Simulation summary

We ran OFR2 on InAl$_{2}$Ga$_{2}$Sb$_{3}$As$_{2}$ [Cm, monoclinic] (remark: doubtful: the gap is so narrow that the bands may be crossed or inverted) and found that its computed band gap is 0.13 eV.

We ran DFT (r2SCAN) on Sr$_{2}$Cu$_{2}$O$_{5}$ [Pbam, orthorhombic] (under uniaxial strain of -3% in the [001] direction) and found that its computed band gap is 0.00 eV.

When Sn$_{3}$P$_{4}$ [P$\bar{4}$3m, cubic] is calculated with DFT (r2SCAN), the computed band gap is 1.13 eV.

When 4H-GeC [P63mc] is calculated with r²SCAN+D3(BJ)-ATM, the computed band gap is 2.44 eV.

When K$_{2}$Ag [P6/mmm, hexagonal] is calculated with hybrid DFT (HSE06), the computed band gap is 0.00 eV.

When SrZrN$_{2}$ [I$\bar{4}$2d, tetragonal] (under 3 GPa) is calculated with DFT (r2SCAN), the computed band gap is 2.69 eV.

When V$_{3}$FeCo$_{4}$ [I4/mmm, tetragonal] (under 2.5 GPa) is calculated with DFT-PBEsol, the computed band gap is 0.00 eV.

When Mg$_{7}$CdO$_{8}$ [R$\bar{3}$m, rhombohedral] is calculated with DFT-PBEsol, the computed band gap is 2.52 eV.

As measured, ZrSi2 (Cmcm) at ambient pressure has a band gap of 0 eV (metallic, no gap). We ran hybrid DFT (HSE06) on C49 ZrSi$_{2}$ (under 20 GPa) and found that its computed band gap is 0.00 eV.

When CoAg2AuIn2 [P-4m2] (on the lattice of CoPd2AuIn2) is calculated with DFT (LDA), the computed band gap is 0.00 eV.

When Mg$_{6}$Co$_{2}$Ag [P$\bar{3}$m1, trigonal] is calculated with SCAN+rVV10, the computed band gap is 0.00 eV.

We ran HSE06+D3(BJ) on C$_{5}$H$_{4}$N$_{2}$O$_{3}$S$_{2}$ [P$\bar{1}$, triclinic] and found that its computed band gap is 3.23 eV.

We ran hybrid DFT (HSE06) on Ni4Cu5In3 [P3m1] and found that its computed band gap is 0.00 eV.

We ran r²SCANh on C12H8AuN5O3 [C2] ((001) in-plane biaxial strain of +0.75%) and found that its computed band gap is 2.24 eV.

We ran hybrid DFT (HSE06) on CoInSn [F$\bar{4}$3m, cubic] and found that its computed band gap is 0.00 eV.

When C$_{12}$H$_{10}$CuN$_{12}$ [P$\bar{1}$, triclinic] (biaxial ε$_{∥}$ = +0.75%, (001) plane) is calculated with HSE06+D3(BJ), the computed band gap is 3.79 eV.

When HfZr$_{3}$Se$_{6}$Te$_{2}$ [P3m1, trigonal] (under 3 GPa) is calculated with DFT (LDA), the computed band gap is 0.00 eV.

We ran mBEEF on Ta3Nb [Cmcm] (+2.25% shear strain between [001] and [100]) and found that its computed band gap is 0.00 eV.

We ran DFT (r2SCAN) on YScGe [I4/mmm, tetragonal] (same cell size and shape as YNbGe) and found that its computed band gap is 0.00 eV.

We ran DFT (r2SCAN) on V2IrNi2Si4 [P3m1] and found that its computed band gap is 0.00 eV.

We ran HSE06+D3(BJ) on Bi$_{2}$AsSe$_{2}$ [C2/m, monoclinic] and found that its computed band gap is 0.39 eV.

We ran DFT (LDA) on D019 Fe3Ge [P63/mmc] (spins up-up-down-down) and found that its computed band gap is 0.00 eV.

In experiments on unstrained Ru (P63/mmc), the band gap is 0 eV (a metal, no gap). We ran DFT (r2SCAN) on hcp Ru [P6$_{3}$/mmc, hexagonal] (under uniaxial strain of -1.5% in the [11$\bar{2}$0] direction) and found that its computed band gap is 0.00 eV.

When InAl$_{5}$AsSb$_{5}$ [P3m1, trigonal] is calculated with B1WC, the computed band gap is 1.32 eV.